Within DFT-HSE06, Hg5S4Se (space group I4/mmm, No. 139) (lattice fixed to that of Pb5S4Se) is found to have an electronic DOS in a window of about ±0.2 eV centered on the Fermi energy of 0.511 states/eV per atom.

In the lab, TaYO4 (P2/c) shows a Young's modulus of 182 GPa (film, nanoindentation). Within DFT-PBEsol, TaYO4 (space group I41/amd, No. 141) is found to have a highest zone-center phonon frequency of the computed cell of 919.5 1/cm, an orientationally averaged effective hole mass (harmonic average) of 5.427 m0, a VRH shear modulus G of 42.77 GPa, an aggregate Young's modulus Y (VRH) of 116.3 GPa, an elastic stiffness c11 of 242.5 GPa and an elastic stiffness c12 of 73.58 GPa.

Within DFT-HSE06, Mg5Y (space group P6/mmm, No. 191) is found to have a calculated energy band gap of 0.0 eV.

Within evGW@r²SCAN, PtZrS2Se2 (space group C2/m, No. 12) is found to have a calculated energy band gap of 1.2 eV.